Simulation summary

When rock-salt AgCl (Fm$\bar{3}$m, No. 225) is calculated with DFT-PBEsol, the ε$_{∞}$ (isotropic average) is 5.470, the orientationally averaged refractive index in the long-wavelength limit is 2.339 and the n$_{e}$ − n$_{o}$ is 0.000. As measured, it has an electronic permittivity of 4.01 (NaCl type) and a refractive index of 2.071 (at 589.3 nm). We ran hybrid DFT (HSE06) on BaSnTi2O6 (Amm2) and found that its calculated E$_{g}$ is 2.77 eV. When Fe3Cu3Sn2 (P-6m2) is calculated with DFT-PBEsol, the electronic DOS g(E$_{F}$) is 0.394 states/eV per atom, the degree of spin polarisation around E$_{F}$ is 1.73 % and the largest atomic spin magnetic moment is 2.474 μ_B. When Mn$_{6}$IrNi (P4/mmm, No. 123) is calculated with DFT-PBEsol, the volume is 10.8 Å^3/atom. When EuNi$_{4}$Si$_{2}$ (Pnma, No. 62) is calculated with PBE+U, the largest atomic spin magnetic moment is 6.660 μ_B. We ran DFT-PBE on L21 Rh$_{2}$CuSn and found that its a is 6.218 Å, its calculated density is 10.72 g/cm³ and its average nearest-neighbor distance is 2.692 Å. As measured, Rh2CuSn (Fm-3m) has a = 6.146 Å (L21 Heusler, powder, 298 K). When SiGe (I$\bar{4}$m2, No. 119) (under uniaxial strain of +3% in the [110] direction, other dimensions fixed) is calculated with MACE-MPA-0 (machine-learned potential), the min. optical phonon freq. at Γ (imag. as negative) is 92.83 1/cm. When Mo$_{2}$SSe$_{3}$ (P3m1, No. 156) is calculated with rSCAN (remark: doubtful: it includes the strain energy of another functional's geometry), the formation energy from the elements is -0.80 eV/atom. When Ti3CN2 (P21/m) is calculated with DFT (LDA), the calculated E$_{g}$ is 0.00 eV. We ran hybrid DFT (HSE06) on a sheet of SnHfS2Se2 and found that its calculated smallest direct gap is 1.182 eV. When Co6HfZr2Si6 (C2/m) (+1.5% uniaxial strain along [100]) is calculated with DFT (LDA), the N(E) within ~0.4 eV of E$_{F}$ is 0.599 states/eV per atom, the strain energy E$_{s}$ is 2.594 meV per atom and the stress along the uniaxial loading direction (positive for tension) is 4.378 GPa. We ran DFT-PBEsol on TiSn$_{2}$SiO$_{8}$ (P3m1, No. 156) (under 1 GPa pressure) and found that its volume change is -1.005 %. When tetragonal BaTiO3 (P4mm) (+2% uniaxial strain along [100], other dimensions held) is calculated with rigid-ion Morse (force field) (remark: doubtful), the strain energy E$_{s}$ is 3.410 meV per atom and the stress along the uniaxial loading direction (positive for tension) is 4.124 GPa. We ran DFT-PBEsol on a sheet of FeBiSbTe$_{4}$ and found that its electron work function is 4.39 eV. We ran DFT (r2SCAN) on ThNiSn (F$\bar{4}$3m, No. 216) and found that its a is 6.561 Å, its calculated density is 9.628 g/cm³ and its average nearest-neighbor distance is 2.841 Å. In the lab, it shows a = 6.544 Å (diffraction). When a sheet of Sn$_{2}$SiGeSe$_{8}$ (isotropic in-plane strain of +1.2%) is calculated with hybrid DFT (HSE06), the ionization energy is 6.39 eV. When BaCaTi2O6 (P4/mmm) (+0.8% uniaxial strain along [110]) is calculated with DFT-PBE, the calculated smallest direct gap is 2.007 eV. When Li$_{2}$NbBiO$_{6}$ (R$\bar{3}$, No. 148) ((0001)-plane biaxial strain: +1.6%) is calculated with DFT-PBEsol, the strain energy E$_{s}$ is 3.120 meV per atom and the average in-plane stress (tensile positive) is 3.016 GPa. We ran MACE-MPA-0 (machine-learned potential) on Sc$_{4}$GaN$_{5}$ (I4/m, No. 87) and found that its incompressibility is 196 GPa. We ran PBE+D3 on SiC (Cm, No. 8) and found that its N(E) within ~0.2 eV of E$_{F}$ is 0.190 states/eV per atom. We ran PET-MAD-S 1.6 (machine-learned potential) on W2Mo2GeSi7 (P4mm) and found that its volume is 13.5 Å^3/atom. We ran DFT-PBE on Ba$_{2}$ZrPbO$_{6}$ (P4/mmm, No. 123) and found that its calculated density is 7.092 g/cm³, its average nearest-neighbor distance is 2.292 Å, its a is 6.041 Å, its lattice constant c is 4.292 Å and its average of the 6 shortest interatomic distances from the Zr site is 2.107 Å. When WMoN2 (Pmm2) is calculated with DFT (r2SCAN), the electronic DOS g(E$_{F}$) is 0.531 states/eV per atom and the average Fermi velocity is 5.400 10⁵ m/s. We ran DFT-PBEsol on Ga$_{4}$P$_{3}$As (R3m, No. 160) and found that its orientationally averaged effective hole mass (harmonic average) is 0.180 m_e.